First-principles data

ordered ZnS0.2Se0.4Te0.4 (space group I-4m2, no. 119)
functional: Stillinger-Weber (force field)
compression modulus: 81 GPa

Co2CrTi (space group P4/mmm, no. 123), neutral Co_{Ti} center, relative to the pure elements, supercell of 32 atoms
functional: GAM
remark: doubtful: it includes the strain energy of another functional's geometry
ΔEf: 1.06 eV

FeO9Sn2Sr3 (space group P-3m1, no. 164)
functional: LDA+U
DOS within ~0.4 eV of EF: 0.201 states/eV per atom
spin polarization near EF: 43.92 %
maximum site-projected spin moment: 3.746 μ_B

InSe (space group Pmmn), Pb substituting for In (6-fold site), 1 in 12
functional: r²SCAN+rVV10
substitutional energy: 0.08 eV

tetragonal dizinc titanate, Ga_{Zn} center (4-fold site), substitution level 1/8
functional: DFT-LDA
net spin magnetic moment per cell: 0.941 μ_B
maximum site-projected spin moment: 0.407 μ_B

ordered Cs0.75Rb0.25Se3 (space group P1, no. 1)
functional: DFT (PBEsol)
hole conductivity effective mass (directional harmonic mean): 1.747 m0
energy of mixing ΔE_mix (reference states: CsSe3 and RbSe3, both in space group P-1): 1.002 meV atom⁻¹

Co4Ge4Zr3 (space group Immm, no. 71)
functional: r2SCAN meta-GGA
DOS within ~0.4 eV of EF: 0.679 states/eV per atom

lithium hexachlorohafnate, Se_{Cl} center in a sheet, substitution level 1/24
functional: HSE12s
calculated largest gap near EF: 2.257 eV
calculated energy separation between the highest filled and lowest empty states: 1.672 eV
net spin magnetic moment per cell: 1 μ_B
maximum site-projected spin moment: 0.632 μ_B

SSe2Zn3 (space group Cc, no. 9), (010) facet, 5.9 Å thick film
functional: DFT (PBEsol)
conduction band minimum below the vacuum level: 3.73 eV

tetragonal AISe
functional: MN15
calculated E_gap: 2.13 eV
measured: band gap = 1.22 eV (single crystal, 295 K, optical absorption edge)

GeSi15 (space group Amm2)
functional: PBE0@PBE
calculated largest gap near EF: 1.700 eV
calculated energy separation between the highest filled and lowest empty states: 1.700 eV

Bi4STe5 (space group P1), Sn substituting for Bi (site 4 of 4), 1 in 12
functional: r²SCAN+D3(BJ)
calculated largest gap near EF: 0.423 eV
calculated energy separation between the highest filled and lowest empty states: 0.000 eV